Calculations on the rutile-type ZrO2(100) surface [P42/mnm] (9.7 Å slab) with HSE06 yield a calculated band gap of 5.69 eV. Experimentally, bulk ZrO2 (P21/c) has a band gap of 5.3 eV.

With r2SCAN, we obtain for the (010) surface of MnCoSi [Pnma] (3.5 Å film) a calculated band gap of 0.00 eV.

Calculations on a two-dimensional crystal of PbO [P4/nmm] (layer count 4) with r2SCAN+rVV10 yield a calculated band gap of 1.75 eV. Experimentally, bulk PbO (tetragonal alpha-PbO, P4/nmm) has a band gap of 1.9 eV (optical measurement).

With HSE06@PBE, we obtain for the (100) surface of tetragonal SrHfO3 [I4/mcm] (5.7 Å film) a calculated band gap of 5.09 eV. In the lab, bulk SrHfO3 (cubic perovskite, Pm-3m) shows a band gap of 6.1 eV.

Calculations on GeCSn14 [F-43m] with rSCAN yield a calculated band gap of 0.00 eV.

With PBEsol, we obtain for the NiCuAl2(110) surface [P4/mmm] (6.2 Å slab) a calculated band gap of 0.00 eV.

With HSE06@PBE, we obtain for the (11-20) surface of w-BN [P63mc] (6.4 Å film) a calculated band gap of 5.06 eV. Experimentally, bulk BN (hexagonal, P63/mmc) has a band gap of 5.96 eV (indirect).

With r2SCAN, we obtain for the ordered In0.6Ga0.2Al0.2P(010) surface [Imm2] (6.0 Å slab) a calculated band gap of 0.52 eV.

Calculations on the β-Ga2O3(100) surface [C2/m] (6.1 Å slab) with HSE06@PBE yield a calculated band gap of 3.69 eV. As measured, bulk Ga2O3 (β, C2/m) has an optical gap of 4.7 eV (single crystal, (100) face, UV transmission).

With revTPSS, we obtain for AgLiSe [F-43m] a calculated band gap of 0.30 eV.

Calculations on a sheet of TlI [Cmcm] (2 layers) with HSE06@PBE yield a calculated band gap of 2.90 eV. When bulk TlI (Cmcm) is measured, the band gap is 2.79 eV.

With revPBE+D3(BJ), we obtain for CdO [Fm-3m] a calculated band gap of 0.00 eV. When CdO (Fm-3m) is measured, the optical gap is 2.29 eV (polycrystal, direct, Burstein-shifted, electron concentration 0.9 to 1.6e20 cm-3, photocurrent quantum yield spectra).